Simulation summary

1. Sc3AlN4 [Pm-3m], +4.5% equibiaxial strain in (001): HSE06 calculated lowest direct band-gap energy E_dir 1.404 eV, E_strain 52.82 meV atom⁻¹, half-trace of the in-plane stress tensor (compression negative) 15.83 GPa
2. CaH4O2BrCl [Cm], constrained to the SrH4O2BrCl lattice: HSE06 calculated lowest direct band-gap energy E_dir 5.960 eV
3. BaCu2HfS4 [I222], constrained to the BaCu2HfSe4 lattice: HSE06 calculated lowest direct band-gap energy E_dir 2.797 eV
4. CaCd2P2 [P-3m1]: GLLB-SC calculated lowest direct band-gap energy E_dir 1.778 eV; vs experimental value: band gap = 1.58 eV (powder, photoluminescence)
5. trigonal Se [P3121], (11-20) biaxial strain, ε∥ = +1.6%, ε⊥ = 0: r2SCAN+rVV10 calculated lowest direct band-gap energy E_dir 1.067 eV; vs experimental value: unstrained Se (P3221): smallest direct gap = 1.95 eV (at an unstated temperature)
6. Na2PtI6 [R-3], under uniaxial strain of +3% in the [11-20] direction, other dimensions fixed: HSE06+D3(BJ) calculated lowest direct band-gap energy E_dir 2.011 eV, E_strain 2.937 meV atom⁻¹, axial stress under uniaxial loading (tensile positive) 0.925 GPa
7. Zn8SeTe7 [P3m1], -1% equibiaxial strain in (10-10): HSE06 calculated lowest direct band-gap energy E_dir 1.629 eV, E_strain 1.676 meV atom⁻¹, half-trace of the in-plane stress tensor (compression negative) -0.957 GPa
8. KZn2BS3Cl2 [R32]: HSE06 calculated lowest direct band-gap energy E_dir 4.317 eV